Compound  Space group  Case  lab value  Functional  Remark  Result
orthorhombic InGaAs2  #33  -  -  r²SCAN+rVV10  -  r2SCAN-BTE phonon thermal conductivity at 300 K, maximised over all directions 15.17 W m⁻¹ K⁻¹
cubic BaCeAs2  #227  temperature: 300  -  r²SCAN+rVV10  -  r2SCAN-BTE phonon thermal conductivity at 300 K, maximised over all directions 6.91 W m⁻¹ K⁻¹; lattice contribution to the thermal conductivity at 300 K (directional average, single isotope per element, r2SCAN + BTE) 6.95 W m⁻¹ K⁻¹; τ_4ph⁻¹/τ_tot⁻¹ for heat-carrying modes (r2SCAN-BTE, T = 300 K) 8.0 %; phonon mean-free-path at a normalised accumulated thermal conductivity of 0.5 at 300 K (Peierls–Boltzmann equation, r²SCAN) 39.1 nm; a-axis lattice thermal conductivity at 300 K (r2SCAN, phonon BTE) 6.91 W m⁻¹ K⁻¹; lattice thermal conductivity along the b axis at 300 K (BTE, r2SCAN) 6.91 W m⁻¹ K⁻¹
AcAlO3  Pm-3m  temperature: 300  -  r2SCAN  -  r2SCAN-BTE phonon thermal conductivity at 300 K, maximised over all directions 15.80 W m⁻¹ K⁻¹; lattice contribution to the thermal conductivity at 300 K (directional average, single isotope per element, r2SCAN + BTE) 15.82 W m⁻¹ K⁻¹; τ_4ph⁻¹/τ_tot⁻¹ for heat-carrying modes (r2SCAN-BTE, T = 300 K) 4.9 %; phonon mean-free-path at a normalised accumulated thermal conductivity of 0.5 at 300 K (Peierls–Boltzmann equation, r²SCAN) 24.7 nm; a-axis lattice thermal conductivity at 300 K (r2SCAN, phonon BTE) 15.80 W m⁻¹ K⁻¹; lattice thermal conductivity along the b axis at 300 K (BTE, r2SCAN) 15.80 W m⁻¹ K⁻¹
monoclinic PbSnS2  #11  temperature: 300  PbSnS2 (alloy, Pnma): thermal conductivity 1.16 W/(m K) (in the basal plane, 295 K)  r²SCAN+rVV10  -  r2SCAN-BTE phonon thermal conductivity at 300 K, maximised over all directions 1.99 W m⁻¹ K⁻¹; lattice contribution to the thermal conductivity at 300 K (directional average, single isotope per element, r2SCAN + BTE) 1.28 W m⁻¹ K⁻¹; τ_4ph⁻¹/τ_tot⁻¹ for heat-carrying modes (r2SCAN-BTE, T = 300 K) 8.1 %; phonon mean-free-path at a normalised accumulated thermal conductivity of 0.5 at 300 K (Peierls–Boltzmann equation, r²SCAN) 16.1 nm; a-axis lattice thermal conductivity at 300 K (r2SCAN, phonon BTE) 0.82 W m⁻¹ K⁻¹; lattice thermal conductivity along the b axis at 300 K (BTE, r2SCAN) 1.99 W m⁻¹ K⁻¹
orthorhombic Cs2VSe3  #63  temperature: 300  -  r2SCAN  without scattering by spins  r2SCAN-BTE phonon thermal conductivity at 300 K, maximised over all directions 1.09 W m⁻¹ K⁻¹; lattice contribution to the thermal conductivity at 300 K (directional average, single isotope per element, r2SCAN + BTE) 0.60 W m⁻¹ K⁻¹; a-axis lattice thermal conductivity at 300 K (r2SCAN, phonon BTE) 0.33 W m⁻¹ K⁻¹; lattice thermal conductivity along the b axis at 300 K (BTE, r2SCAN) 0.35 W m⁻¹ K⁻¹; c-axis κ_lat at 300 K from first-principles Boltzmann transport (r²SCAN) 1.09 W m⁻¹ K⁻¹
behierite (tantalum borate)  -  temperature: 300  -  r2SCAN  -  r2SCAN-BTE phonon thermal conductivity at 300 K, maximised over all directions 51.85 W m⁻¹ K⁻¹; lattice contribution to the thermal conductivity at 300 K (directional average, single isotope per element, r2SCAN + BTE) 46.15 W m⁻¹ K⁻¹; τ_4ph⁻¹/τ_tot⁻¹ for heat-carrying modes (r2SCAN-BTE, T = 300 K) 2.5 %; phonon mean-free-path at a normalised accumulated thermal conductivity of 0.5 at 300 K (Peierls–Boltzmann equation, r²SCAN) 186.8 nm; a-axis lattice thermal conductivity at 300 K (r2SCAN, phonon BTE) 43.05 W m⁻¹ K⁻¹; lattice thermal conductivity along the b axis at 300 K (BTE, r2SCAN) 43.05 W m⁻¹ K⁻¹
cubic Pr2Pt2O7  #227  temperature: 300  -  r²SCAN+rVV10  -  r2SCAN-BTE phonon thermal conductivity at 300 K, maximised over all directions 15.67 W m⁻¹ K⁻¹; lattice contribution to the thermal conductivity at 300 K (directional average, single isotope per element, r2SCAN + BTE) 15.71 W m⁻¹ K⁻¹; τ_4ph⁻¹/τ_tot⁻¹ for heat-carrying modes (r2SCAN-BTE, T = 300 K) 6.0 %; phonon mean-free-path at a normalised accumulated thermal conductivity of 0.5 at 300 K (Peierls–Boltzmann equation, r²SCAN) 179.2 nm; a-axis lattice thermal conductivity at 300 K (r2SCAN, phonon BTE) 15.67 W m⁻¹ K⁻¹; lattice thermal conductivity along the b axis at 300 K (BTE, r2SCAN) 15.67 W m⁻¹ K⁻¹
orthorhombic NaInSb3As  #62  temperature: 300  -  r2SCAN  -  r2SCAN-BTE phonon thermal conductivity at 300 K, maximised over all directions 1.71 W m⁻¹ K⁻¹; lattice contribution to the thermal conductivity at 300 K (directional average, single isotope per element, r2SCAN + BTE) 0.85 W m⁻¹ K⁻¹; τ_4ph⁻¹/τ_tot⁻¹ for heat-carrying modes (r2SCAN-BTE, T = 300 K) 18.1 %; phonon mean-free-path at a normalised accumulated thermal conductivity of 0.5 at 300 K (Peierls–Boltzmann equation, r²SCAN) 10.7 nm; a-axis lattice thermal conductivity at 300 K (r2SCAN, phonon BTE) 0.42 W m⁻¹ K⁻¹; lattice thermal conductivity along the b axis at 300 K (BTE, r2SCAN) 1.71 W m⁻¹ K⁻¹
orthorhombic MgBeSe2  #33  temperature: 300  -  r²SCAN+rVV10  -  r2SCAN-BTE phonon thermal conductivity at 300 K, maximised over all directions 15.24 W m⁻¹ K⁻¹; lattice contribution to the thermal conductivity at 300 K (directional average, single isotope per element, r2SCAN + BTE) 15.88 W m⁻¹ K⁻¹; τ_4ph⁻¹/τ_tot⁻¹ for heat-carrying modes (r2SCAN-BTE, T = 300 K) 8.1 %; phonon mean-free-path at a normalised accumulated thermal conductivity of 0.5 at 300 K (Peierls–Boltzmann equation, r²SCAN) 127.2 nm; a-axis lattice thermal conductivity at 300 K (r2SCAN, phonon BTE) 14.06 W m⁻¹ K⁻¹; lattice thermal conductivity along the b axis at 300 K (BTE, r2SCAN) 15.24 W m⁻¹ K⁻¹
monoclinic PbSn2GeTe4  #8  temperature: 300  -  r²SCAN+rVV10  -  r2SCAN-BTE phonon thermal conductivity at 300 K, maximised over all directions 1.19 W m⁻¹ K⁻¹; lattice contribution to the thermal conductivity at 300 K (directional average, single isotope per element, r2SCAN + BTE) 1.00 W m⁻¹ K⁻¹; τ_4ph⁻¹/τ_tot⁻¹ for heat-carrying modes (r2SCAN-BTE, T = 300 K) 13.4 %; phonon mean-free-path at a normalised accumulated thermal conductivity of 0.5 at 300 K (Peierls–Boltzmann equation, r²SCAN) 8.2 nm; a-axis lattice thermal conductivity at 300 K (r2SCAN, phonon BTE) 0.79 W m⁻¹ K⁻¹; lattice thermal conductivity along the b axis at 300 K (BTE, r2SCAN) 1.19 W m⁻¹ K⁻¹
orthorhombic CdSbAs  #24  temperature: 300  -  r²SCAN+rVV10  -  r2SCAN-BTE phonon thermal conductivity at 300 K, maximised over all directions 3.46 W m⁻¹ K⁻¹; lattice contribution to the thermal conductivity at 300 K (directional average, single isotope per element, r2SCAN + BTE) 2.61 W m⁻¹ K⁻¹; τ_4ph⁻¹/τ_tot⁻¹ for heat-carrying modes (r2SCAN-BTE, T = 300 K) 13.6 %; phonon mean-free-path at a normalised accumulated thermal conductivity of 0.5 at 300 K (Peierls–Boltzmann equation, r²SCAN) 66.4 nm; a-axis lattice thermal conductivity at 300 K (r2SCAN, phonon BTE) 1.89 W m⁻¹ K⁻¹; lattice thermal conductivity along the b axis at 300 K (BTE, r2SCAN) 2.45 W m⁻¹ K⁻¹
tetragonal ZnBeS2  #122  temperature: 300  -  r²SCAN+rVV10  -  r2SCAN-BTE phonon thermal conductivity at 300 K, maximised over all directions 22.56 W m⁻¹ K⁻¹; lattice contribution to the thermal conductivity at 300 K (directional average, single isotope per element, r2SCAN + BTE) 23.58 W m⁻¹ K⁻¹; τ_4ph⁻¹/τ_tot⁻¹ for heat-carrying modes (r2SCAN-BTE, T = 300 K) 7.2 %; phonon mean-free-path at a normalised accumulated thermal conductivity of 0.5 at 300 K (Peierls–Boltzmann equation, r²SCAN) 263.7 nm; a-axis lattice thermal conductivity at 300 K (r2SCAN, phonon BTE) 22.56 W m⁻¹ K⁻¹; lattice thermal conductivity along the b axis at 300 K (BTE, r2SCAN) 22.56 W m⁻¹ K⁻¹